Calculated properties

With PBEsol, we obtain for polar orthorhombic (Pca21) HfO<sub>2</sub> with Y on 6.25% of the cation sites and Nb on 6.25% of the cation sites ((001) film, +2% epitaxial strain, one Hf<sub>28</sub>Y<sub>2</sub>Nb<sub>2</sub>O<sub>64</sub> SQS supercell) (remark: not checked against measurements) a lattice parameter a of 5.341 Å, a cell length b of 5.130 Å and a unit-cell parameter c of 4.996 Å.
Calculations on wurtzite GaN co-doped with Mg (4.17% of cation sites) and Si (4.17% of cation sites) (zero stress, one Ga<sub>44</sub>Mg<sub>2</sub>Si<sub>2</sub>N<sub>48</sub> special quasirandom structure (SQS)) with r2SCAN+rVV10 (remark: not checked against measurements) yield a lattice parameter a of 3.173 Å and a unit-cell parameter c of 5.165 Å.
With r2SCAN, we obtain for LaRh6Ge4 in P-6m2 a lattice parameter a of 7.176 Å and a c-axis length of 3.883 Å. In experiments on LaRh6Ge4 (P-6m2), a = 7.158, c = 3.873 Å (X-ray diffraction).
With PBEsol, we obtain for zinc blende Al<sub>0.67</sub>Sc<sub>0.33</sub>N doped with Ti on 12.5% of cation sites, charge-compensated by cation vacancies on 4.17% of cation sites (zero stress, one Al<sub>24</sub>Sc<sub>16</sub>Ti<sub>6</sub>N<sub>48</sub> special quasirandom structure (SQS)) (remark: not checked against measurements) a lattice parameter a of 4.572 Å.
Calculations on Pca2_1 Hf<sub>0.5</sub>Zr<sub>0.5</sub>O<sub>2</sub>:(Gd,Ga) with 3.12% Gd and 3.12% Ga on the cation sublattice and 1.56% charge-compensating V_O on the O sublattice (zero stress, one Hf<sub>15</sub>Zr<sub>15</sub>GdGaO<sub>63</sub> special quasirandom structure (SQS)) with r2SCAN+rVV10 (remark: not checked against measurements) yield a lattice parameter a of 5.246 Å, a cell length b of 5.050 Å and a unit-cell parameter c of 5.079 Å.
Calculations on Pca2_1 Hf<sub>0.5</sub>Zr<sub>0.5</sub>O<sub>2</sub>:(La,Si) with 6.25% La and 3.12% Si on the cation sublattice and 1.56% charge-compensating V_O on the O sublattice (zero stress, one Zr<sub>15</sub>Hf<sub>14</sub>La<sub>2</sub>SiO<sub>63</sub> special quasirandom structure (SQS)) with r2SCAN+rVV10 (remark: not checked against measurements) yield a lattice parameter a of 5.273 Å, a cell length b of 5.074 Å and a unit-cell parameter c of 5.131 Å.
With r2SCAN+rVV10, we obtain for wurtzite AlN with Ca on 8.33% of the cation sites and Ti on 8.33% of the cation sites ((0001) film at -2% biaxial strain, one quasi-random Al40Ca4Ti4N48 cell) (remark: not checked against measurements) a lattice parameter a of 3.116 Å and a unit-cell parameter c of 5.096 Å.
Calculations on Pca2_1 Hf<sub>0.5</sub>Zr<sub>0.5</sub>O<sub>2</sub>:(La,Ce) with 12.5% La and 6.25% Ce on the cation sublattice and 3.12% charge-compensating V_O on the O sublattice (zero stress, one Hf<sub>13</sub>Zr<sub>13</sub>La<sub>4</sub>Ce<sub>2</sub>O<sub>62</sub> special quasirandom structure (SQS)) with r2SCAN (remark: not checked against measurements; the polar phase is strongly distorted) yield a lattice parameter a of 5.295 Å, a cell length b of 5.181 Å and a unit-cell parameter c of 5.186 Å.
With PBEsol, we obtain for perovskite-phase CaTiO<sub>3</sub> with La occupying 4 of the Ca sites and Al occupying 4 of the Ti sites in 8 formula units (SG P1, 1 SQS cell, unstressed, pc axes a ≤ b ≤ c) (remark: not checked against measurements) a lattice parameter a of 3.787 Å, a unit-cell dimension b of 3.804 Å, a c-axis length of 3.810 Å and a formula-unit volume of 54.89 Å^3.
Calculations on cubic rock salt Al<sub>0.67</sub>Sc<sub>0.33</sub>N:O (O on 12.5% of anion sites) with compensating cation vacancies on 4.17% of cation sites (zero stress, one Al<sub>30</sub>Sc<sub>16</sub>N<sub>42</sub>O<sub>6</sub> special quasirandom structure (SQS)) with PBEsol (remark: not checked against measurements) yield a lattice parameter a of 4.209 Å.
Calculations on gallium-doped ZrO<sub>2</sub> in the polar Pca2_1 phase, Ga on 6.25% of cation sites with compensating V_O on 1.56% of O sites ((001) film, +2% epitaxial strain, one Zr<sub>30</sub>Ga<sub>2</sub>O<sub>63</sub> SQS supercell) with LDA (remark: not checked against measurements) yield a lattice parameter a of 5.301 Å, a cell length b of 5.107 Å and a unit-cell parameter c of 4.965 Å.
With PBEsol, we obtain for Al<sub>0.67</sub>Sc<sub>0.33</sub>N with 16.7% cation-site B doping in the layered-hexagonal (h-BN-type) phase, layers held planar (+1% biaxial strain relative to the wurtzite phase's (0001) plane, one Al<sub>24</sub>Sc<sub>16</sub>B<sub>8</sub>N<sub>48</sub> SQS cell) (remark: not checked against measurements) a lattice parameter a of 3.255 Å and a unit-cell parameter c of 4.639 Å.
With PBEsol, we obtain for anatase-phase TiO<sub>2</sub> ((112) film, +3% epitaxial strain, C2/c phase, ideal anatase axes, a ≤ b) (remark: not checked against measurements) a lattice parameter a of 3.784 Å, a unit-cell dimension b of 3.784 Å, a c-axis length of 9.732 Å, a formula-unit volume of 34.75 Å^3 and a max. cell-angle deviation from 90° of 3.0 deg.
With LDA, we obtain for polar orthorhombic (Pca21) ZrO<sub>2</sub> with Zn on 3.12% of the cation sites and Mo on 3.12% of the cation sites (zero stress, one Zr<sub>30</sub>ZnMoO<sub>64</sub> special quasirandom structure (SQS)) (remark: not checked against measurements) a lattice parameter a of 5.207 Å, a cell length b of 5.007 Å and a unit-cell parameter c of 5.025 Å.
With PBEsol, we obtain for wurtzite GaN with 25% La on the cation sublattice (zero stress, one Ga<sub>36</sub>La<sub>12</sub>N<sub>48</sub> special quasirandom structure (SQS)) (remark: not checked against measurements) a lattice parameter a of 3.377 Å and a unit-cell parameter c of 5.401 Å.
With PBEsol, we obtain for Ca+Ge co-substituted rocksalt AlN (cation-site fractions: 8.33% Ca, 8.33% Ge) (zero stress, one Al<sub>40</sub>Ca<sub>4</sub>Ge<sub>4</sub>N<sub>48</sub> special quasirandom structure (SQS)) (remark: not checked against measurements) a lattice parameter a of 4.133 Å.
With LDA, we obtain for wurtzite GaN co-doped with Ca (4.17% of cation sites) and Zr (4.17% of cation sites) (zero stress, one Ga<sub>44</sub>Ca<sub>2</sub>Zr<sub>2</sub>N<sub>48</sub> special quasirandom structure (SQS)) (remark: not checked against measurements) a lattice parameter a of 3.195 Å and a unit-cell parameter c of 5.167 Å.
With r2SCAN+rVV10, we obtain for neodymium-doped HfO<sub>2</sub> in the polar Pca2_1 phase, Nd on 6.25% of cation sites with compensating V_O on 1.56% of O sites ((111) film, -2% epitaxial strain, one Hf<sub>30</sub>Nd<sub>2</sub>O<sub>63</sub> SQS supercell) (remark: not checked against measurements) a lattice parameter a of 5.211 Å, a cell length b of 5.016 Å and a unit-cell parameter c of 5.071 Å.
Calculations on the 16-formula-unit rutile TiO<sub>2</sub> cell containing 3 Ga in place of Ti and 1 more in interstitial positions (lowest-energy configuration in the search, zero-stress geometry, symmetry P1, a ≤ b along the parent rutile axes) with PBEsol (remark: not checked against measurements; the rutile cell can't hold a distortion that may lower it) yield a lattice parameter a of 4.616 Å, a unit-cell dimension b of 4.711 Å, a c-axis length of 2.934 Å, a formula-unit volume of 31.89 Å^3 and a max. cell-angle deviation from 90° of 1.0 deg.
With RPBE, we obtain for Hf2Ag in I4/mmm a lattice parameter a of 3.249 Å and a c-axis length of 12.171 Å.
Calculations on rutile TiO2 with 2 Al for Ti and 1 O vacancy in 16 formula units (lowest arrangement found, (110) film at +2% biaxial strain, space group Cm, the ideal rutile cell's axes a ≤ b) with PBEsol (remark: not checked against measurements; the rutile cell can't hold a distortion that may lower it; for one orientation of the dopants) yield a lattice parameter a of 4.600 Å, a unit-cell dimension b of 4.600 Å, a c-axis length of 2.992 Å, a formula-unit volume of 31.65 Å^3 and a max. cell-angle deviation from 90° of 0.6 deg.
Calculations on calcium-doped HfO<sub>2</sub> in the polar Pca2_1 phase, Ca on 6.25% of cation sites with compensating V_O on 3.12% of O sites ((001) film, 0% epitaxial strain, one Hf<sub>30</sub>Ca<sub>2</sub>O<sub>62</sub> SQS supercell) with r2SCAN (remark: not checked against measurements) yield a lattice parameter a of 5.257 Å, a cell length b of 5.034 Å and a unit-cell parameter c of 5.100 Å.
Calculations on polar orthorhombic (Pca21) ZrO<sub>2</sub> with Al on 3.12% of the cation sites and Ta on 3.12% of the cation sites (zero stress, one Zr<sub>30</sub>AlTaO<sub>64</sub> special quasirandom structure (SQS)) with r2SCAN (remark: not checked against measurements) yield a lattice parameter a of 5.287 Å, a cell length b of 5.054 Å and a unit-cell parameter c of 5.083 Å.
Calculations on Pca2_1 HfO<sub>2</sub>:(Y,Ce) with 6.25% Y and 3.12% Ce on the cation sublattice and 1.56% charge-compensating V_O on the O sublattice (zero stress, one Hf<sub>29</sub>Y<sub>2</sub>CeO<sub>63</sub> special quasirandom structure (SQS)) with PBEsol yield a lattice parameter a of 5.246 Å, a cell length b of 5.046 Å and a unit-cell parameter c of 5.082 Å.